{"compound": "Si2CGe", "space_group": "P-4m2", "method": "GFN1-xTB (tight binding)", "electronic DOS in a window of about ±0.4 eV centered on the Fermi energy [states/eV per atom]": 0.109}
{"compound": "MgPd2PtN3F3", "space_group": "Pm", "method": "DFT-LDA", "electronic DOS in a window of about ±0.4 eV centered on the Fermi energy [states/eV per atom]": 0.370}
{"compound": "1T-TiSe2", "space_group": "P-3m1", "system": "Ta substituting for Ti, under -3.6% of biaxial strain in the (0001) plane, 1 in 9", "method": "optB88-vdW", "electronic DOS in a window of about ±0.4 eV centered on the Fermi energy [states/eV per atom]": 0.373}
{"compound": "copper titanium sulfide (CuTi2S4)", "space_group": "I41/amd, tetragonal", "system": "substitutional aluminum impurity at the copper site (Al(Cu)), 1 out of 4", "method": "GGA-PBEsol", "electronic DOS in a window of about ±0.4 eV centered on the Fermi energy [states/eV per atom]": 0.542}
{"compound": "α-WC", "method": "GGA-PBE", "electronic DOS in a window of about ±0.4 eV centered on the Fermi energy [states/eV per atom]": 0.152}
{"compound": "Mo3TaS6Se2", "space_group": "P3m1", "system": "neutral Se-on-S antisite (site 1 of 6), 36-atom cell", "method": "PBE+D3(BJ)", "electronic DOS in a window of about ±0.4 eV centered on the Fermi energy [states/eV per atom]": 0.181}
{"compound": "CdI2-type PtSe2", "system": "substitutional bromine impurity at the selenium site (Br(Se)), 1-in-18 doping, with -1.5% equibiaxial strain parallel to (0001)", "method": "r2SCAN+rVV10", "electronic DOS in a window of about ±0.4 eV centered on the Fermi energy [states/eV per atom]": 0.263}
{"compound": "Fe2CoNi", "space_group": "P4/mmm", "system": "Cu substituting for Co, 25% Cu", "method": "DFT-LDA", "electronic DOS in a window of about ±0.4 eV centered on the Fermi energy [states/eV per atom]": 1.214, "spin polarization near E_F [%]": -66.43, "net magnetic moment of the simulation cell (spin only) [μB]": 29.08, "highest spin magnetic moment among all atomic sites [μB]": 2.643}
{"compound": "Hf3Ti3C2N4", "space_group": "Cm", "system": "neutral Ti vacancy (next to 2 C and 4 N), 36-atom cell", "method": "GGA-PBEsol", "electronic DOS in a window of about ±0.4 eV centered on the Fermi energy [states/eV per atom]": 0.239}
{"compound": "TiSi2TaC4", "space_group": "P3m1, trigonal", "system": "substitutional aluminum impurity at the silicon site (Al(Si)) (site 1 of 2), doped with 25% aluminum", "method": "GGA-PBE", "electronic DOS in a window of about ±0.4 eV centered on the Fermi energy [states/eV per atom]": 0.288}
{"compound": "GaInNAs", "space_group": "P3m1, trigonal", "method": "LAK", "electronic DOS in a window of about ±0.4 eV centered on the Fermi energy [states/eV per atom]": 0.084}
{"compound": "ordered Sn0.5Ge0.5", "space_group": "P3m1, trigonal", "method": "GGA-PBE", "electronic DOS in a window of about ±0.4 eV centered on the Fermi energy [states/eV per atom]": 0.140}
{"compound": "MnP-type PdGe", "system": "substitutional silicon impurity at the germanium site (Si(Ge)), doped with 6.25% silicon", "method": "GGA-PBE", "electronic DOS in a window of about ±0.4 eV centered on the Fermi energy [states/eV per atom]": 0.288}
{"compound": "intermetallic RuIrCo3", "space_group": "Cm, monoclinic", "system": "substitutional copper impurity at the ruthenium site (Cu(Ru)), doped with 25% copper", "method": "GGA-PBEsol", "electronic DOS in a window of about ±0.4 eV centered on the Fermi energy [states/eV per atom]": 1.436, "spin polarization near E_F [%]": -10.51, "net magnetic moment of the simulation cell (spin only) [μB]": 11.96, "highest spin magnetic moment among all atomic sites [μB]": 1.342}
{"compound": "InHf2C MAX phase", "space_group": "P63/mmc, hexagonal", "system": "neutral antisite hafnium on the indium sublattice (Hf(In)), 32-atom supercell", "method": "r2SCAN meta-GGA", "electronic DOS in a window of about ±0.4 eV centered on the Fermi energy [states/eV per atom]": 0.366}
{"compound": "ordered Hf0.5Ti0.5N", "space_group": "P-3m1, trigonal", "system": "substitutional carbon impurity at the nitrogen site (C(N)), doped with 5.56% carbon", "method": "GGA-PBEsol", "electronic DOS in a window of about ±0.4 eV centered on the Fermi energy [states/eV per atom]": 0.387}
{"compound": "BiSbTe3", "space_group": "C2/m, monoclinic", "method": "PBEsol+D3", "electronic DOS in a window of about ±0.4 eV centered on the Fermi energy [states/eV per atom]": 0.225}
{"compound": "Pt4GeSi3", "space_group": "Pm", "method": "GGA-PBE", "electronic DOS in a window of about ±0.4 eV centered on the Fermi energy [states/eV per atom]": 0.262}
{"compound": "HfZrSe2Te2", "space_group": "P3m1", "system": "I substituting for Se (next to 3 Hf), 1 in 8", "method": "GGA-PBE", "remark": "doubtful", "electronic DOS in a window of about ±0.4 eV centered on the Fermi energy [states/eV per atom]": 0.244}
{"compound": "zirconium titanium nitride (ZrTi5N6)", "space_group": "C2/m, monoclinic", "system": "neutral titanium vacancy (V(Ti)) (site 2 of 3), 36-atom supercell", "method": "GGA-PBE", "electronic DOS in a window of about ±0.4 eV centered on the Fermi energy [states/eV per atom]": 0.353}
{"compound": "nickel platinum silicide (NiPt3Si4)", "space_group": "Pm, monoclinic", "system": "substitutional arsenic impurity at the silicon site (As(Si)) (next to 1 Ni, 5 Pt and 2 Si), doped with 12.5% arsenic", "method": "r2SCAN meta-GGA", "electronic DOS in a window of about ±0.4 eV centered on the Fermi energy [states/eV per atom]": 0.296}
{"compound": "zirconium copper silicide (ZrCuSi2)", "space_group": "P4/nmm, tetragonal", "system": "at a (001) biaxial strain of -1%, indices referred to the ordered structure's axes", "method": "GGA-PBE", "electronic DOS in a window of about ±0.4 eV centered on the Fermi energy [states/eV per atom]": 0.344}
{"compound": "intermetallic Au2PdSn3", "space_group": "P-3m1, trigonal", "system": "substitutional zinc impurity at the palladium site (Zn(Pd)), doped with 25% zinc", "method": "GGA-PBEsol", "electronic DOS in a window of about ±0.4 eV centered on the Fermi energy [states/eV per atom]": 0.378}
{"compound": "calcium manganese silicide (CaMnSi)", "space_group": "P4/nmm, tetragonal", "lab value": "ordered moment = 3.3 μB (for Mn, roughly, by neutron diffraction)", "method": "DFT-LDA", "electronic DOS in a window of about ±0.4 eV centered on the Fermi energy [states/eV per atom]": 0.717, "spin polarization near E_F [%]": -22.96, "highest spin magnetic moment among all atomic sites [μB]": 2.330}
{"compound": "CaF2-type CoSi2", "system": "substitutional manganese impurity at the cobalt site (Mn(Co)), 1 out of 8", "method": "DFT-LDA", "electronic DOS in a window of about ±0.4 eV centered on the Fermi energy [states/eV per atom]": 0.439, "spin polarization near E_F [%]": -2.69, "net magnetic moment of the simulation cell (spin only) [μB]": 0.805, "highest spin magnetic moment among all atomic sites [μB]": 0.549}
{"compound": "TiAl2", "space_group": "I41/amd", "system": "Si substituting for Al (next to 6 Al and 6 Ti), 1 in 16", "method": "DFT-LDA", "electronic DOS in a window of about ±0.4 eV centered on the Fermi energy [states/eV per atom]": 0.458}
{"compound": "TiB", "space_group": "Pnma", "system": "Hf substituting for Ti, 6.25% Hf", "method": "GGA-PBEsol", "electronic DOS in a window of about ±0.4 eV centered on the Fermi energy [states/eV per atom]": 0.534}
{"compound": "intermetallic Sc2Hf2Cu3Ag", "space_group": "I4mm, tetragonal", "method": "GGA-PBEsol", "electronic DOS in a window of about ±0.4 eV centered on the Fermi energy [states/eV per atom]": 1.004, "isotropic shear modulus μ (Hill approximation) [GPa]": 29.75, "aggregate Young's modulus Y (VRH) [GPa]": 81.80, "E_mix (ref. ScHfCu2 and ScHfAg2, both P4/mmm) [meV per atom]": 15.70}
{"compound": "intermetallic Pt2CdSn", "space_group": "P-6m2, hexagonal", "method": "LAK", "electronic DOS in a window of about ±0.4 eV centered on the Fermi energy [states/eV per atom]": 0.320}
{"compound": "NbV2WSi8", "space_group": "Pmmm", "system": "Ti substituting for V, 1 in 4", "method": "GGA-PBEsol", "electronic DOS in a window of about ±0.4 eV centered on the Fermi energy [states/eV per atom]": 0.349}
{"compound": "strontium titanium iron oxide (Sr2TiFeO6)", "space_group": "P4/mmm, tetragonal", "system": "substitutional tin impurity at the titanium site (Sn(Ti)), 1 out of 4", "method": "GGA-PBEsol", "electronic DOS in a window of about ±0.4 eV centered on the Fermi energy [states/eV per atom]": 0.176, "spin polarization near E_F [%]": -49.67, "net magnetic moment of the simulation cell (spin only) [μB]": 13.44, "highest spin magnetic moment among all atomic sites [μB]": 2.562}
{"compound": "tetragonal CsO2", "system": "substitutional barium impurity at the cesium site (Ba(Cs)), 1 out of 8", "method": "GGA-PBE", "remark": "doubtful", "electronic DOS in a window of about ±0.4 eV centered on the Fermi energy [states/eV per atom]": 1.186}